Sn₃PdAu₂ (P3̄m1) | MACE-MPA-0 (machine-learned potential) | volume: 22.7 Å³/atom
W₂MgCaO₈ (I4̄) | PET-OMAD-S (machine-learned potential) (remark: without LO-TO splitting) | highest zone-center phonon: 892 cm-1
Cd2Zn3S5 (R3m), +3.6% biaxial strain in the (0001) plane | Stillinger-Weber (force field) | volume: 22.6 Å³/atom
Ca3SnBr8 (P3m1) | vdW-DF-cx | hole mass (harmonic mean over directions): 2.801 m_e
PtSnTe₄ (P3m1) | PBE+D3(BJ) | lowest optical phonon at the zone centre (negative if imaginary): 30.97 cm⁻¹
ordered AgCl₀.₅I₀.₅ (R3̄m) | PBEsol+D3(BJ) | electron effective mass: 0.18 m_e
FeSrO₂ (P4/mmm), biaxially strained by +2.4% in the (001) plane | WC | density of states within about 0.2 eV of the Fermi level: 0.489 states/eV per atom | mean Fermi velocity: 3.254 10⁵ m/s | spin polarisation near the Fermi level: -68.36 % | largest spin moment on one atom: 2.807 μB | energy relative to the unstrained cell: 12.40 meV/atom | mean in-plane stress, positive in tension: 5.945 GPa [experimental value: FeSrO2 (P4/mmm): ordered moment 3.6 μB (for Fe, at 10 K, by neutron diffraction, on a powder)]
NbScB₂ (Pmc2₁) | r²SCAN | volume: 12.3 Å³/atom
α-trilithium hexahydroaluminate, uniaxial strain ε = +2% along [0001] | GGA-PBEsol | mean transverse strain: -0.469 %
CuAu₂ (P3̄m1) | EAM (force field) | volume: 14.9 Å³/atom
ordered CuGa₀.₅Al₀.₅O₂ (P3̄m1), fixed Cu₂InAlO₄ cell | HSE | theoretical smallest direct gap: 3.357 eV
PdAuAg6 (P4/mmm), -2% uniaxial strain along [001] | r²SCAN | lattice constant a: 4.118 Å | lattice constant c: 7.995 Å | density: 11.64 g/cm³ | mean distance to the nearest neighbour: 2.859 Å | shortest distance from Au to its first shell of neighbours: 2.891 Å | longest distance from Au to its first shell of neighbours: 2.912 Å